Computed values

Within hybrid DFT (HSE06), Cs2Na2IrO4 in C2/m is found to have an optical dielectric constant of 3.58, a refractive index (RI) of 1.89, an optical birefringence of 0.159, a sub-bandgap reflectance of 0.095 and an electronic contribution to the polarizability of 18.2 Å³ per formula unit.

Within r2SCAN and HSE06, CuZn2WO6 in P1 is found to have an optical dielectric constant of 4.73, a lattice contribution to the static dielectric constant of 24.1, a refractive index (RI) of 2.18, an optical birefringence of 0.152, a sub-bandgap reflectance of 0.137 and an electronic contribution to the polarizability of 14.6 Å³ per formula unit.

Within hybrid DFT (HSE06), SnGeVO6 in P42nm is found to have an optical dielectric constant of 4.92, a refractive index (RI) of 2.22, an optical birefringence of 0.111, a sub-bandgap reflectance of 0.143 and an electronic contribution to the polarizability of 12.6 Å³ per formula unit.

Ag3InGa2Se6 in I-4 was studied in r2SCAN and r2SCAN+rVV10, where its optical dielectric constant equals 7.92, its lattice contribution to the static dielectric constant equals 2.82, its refractive index (RI) equals 2.81, its optical birefringence equals 0.005, its sub-bandgap reflectance equals 0.226 and its electronic contribution to the polarizability equals 50.9 Å³ per formula unit.

SrRuO3 in P21/m was studied in r2SCAN and HSE06, where its optical dielectric constant equals 5.01, its lattice contribution to the static dielectric constant equals 7.80, its refractive index (RI) equals 2.24, its optical birefringence equals 0.437, its sub-bandgap reflectance equals 0.146 and its electronic contribution to the polarizability equals 8.93 Å³ per formula unit.

Within r2SCAN and r2SCAN+rVV10, (C4H10N2)(C6H6O2) in P-1 is found to have an optical dielectric constant of 2.76, a lattice contribution to the static dielectric constant of 0.79, a refractive index (RI) of 1.66, an optical birefringence of 0.227, a sub-bandgap reflectance of 0.062 and an electronic contribution to the polarizability of 20.8 Å³ per formula unit.

Ba5(BO3)3Cl in C2221 was studied in hybrid DFT (HSE06), where its optical dielectric constant equals 2.99, its refractive index (RI) equals 1.73, its optical birefringence equals 0.026, its sub-bandgap reflectance equals 0.071 and its electronic contribution to the polarizability equals 29.5 Å³ per formula unit.

Na2Cu2(P2O7)F2 in C2/c was studied in PBEsol+U, where its optical dielectric constant equals 2.89, its lattice contribution to the static dielectric constant equals 4.98, its refractive index (RI) equals 1.70, its optical birefringence equals 0.064, its sub-bandgap reflectance equals 0.067 and its electronic contribution to the polarizability equals 16.3 Å³ per formula unit.

SrMnTi(PO4)3 in Cc was studied in hybrid DFT (HSE06), where its optical dielectric constant equals 3.20, its refractive index (RI) equals 1.79, its optical birefringence equals 0.055, its sub-bandgap reflectance equals 0.080 and its electronic contribution to the polarizability equals 23.7 Å³ per formula unit.

La3CuO6 in Cmc21 was studied in r2SCAN and HSE06, where its optical dielectric constant equals 4.61, its lattice contribution to the static dielectric constant equals 13.4, its refractive index (RI) equals 2.15, its optical birefringence equals 0.073, its sub-bandgap reflectance equals 0.133 and its electronic contribution to the polarizability equals 20.6 Å³ per formula unit.

KNbS2 in P63/mmc was studied in hybrid DFT (HSE06), where its optical dielectric constant equals 10.0, its refractive index (RI) equals 3.17, its optical birefringence equals 1.297, its sub-bandgap reflectance equals 0.271 and its electronic contribution to the polarizability equals 14.5 Å³ per formula unit.

Within r2SCAN+U and HSE06, Sr3Ni2O6 in R-3c is found to have an optical dielectric constant of 4.55, a lattice contribution to the static dielectric constant of 8.07, a refractive index (RI) of 2.13, an optical birefringence of 0.177, a sub-bandgap reflectance of 0.131 and an electronic contribution to the polarizability of 18.1 Å³ per formula unit.

Within hybrid DFT (HSE06), LiEu(SO4)2 in P-4n2 is found to have an optical dielectric constant of 2.45, a refractive index (RI) of 1.57, an optical birefringence of 0.036, a sub-bandgap reflectance of 0.049 and an electronic contribution to the polarizability of 13.8 Å³ per formula unit.

B1 AgCl was studied in DFT (r2SCAN), where its optical dielectric constant equals 4.52, its lattice contribution to the static dielectric constant equals 6.45, its refractive index (RI) equals 2.13, its optical birefringence equals 0.000, its sub-bandgap reflectance equals 0.130 and its electronic contribution to the polarizability equals 5.50 Å³ per formula unit. In experiments on it, the electronic permittivity is 4 and the refractive index is 2.06 (halite structure, at 589 nm).

MnHf(AsO4)2 in I-4m2 was studied in r2SCAN+U and HSE06, where its optical dielectric constant equals 3.59, its lattice contribution to the static dielectric constant equals 8.03, its refractive index (RI) equals 1.89, its optical birefringence equals 0.133, its sub-bandgap reflectance equals 0.095 and its electronic contribution to the polarizability equals 15.5 Å³ per formula unit.

BiVO(PO4) in P-1 was studied in hybrid DFT (HSE06), where its optical dielectric constant equals 3.98, its refractive index (RI) equals 2.00, its optical birefringence equals 0.088, its sub-bandgap reflectance equals 0.111 and its electronic contribution to the polarizability equals 12.3 Å³ per formula unit.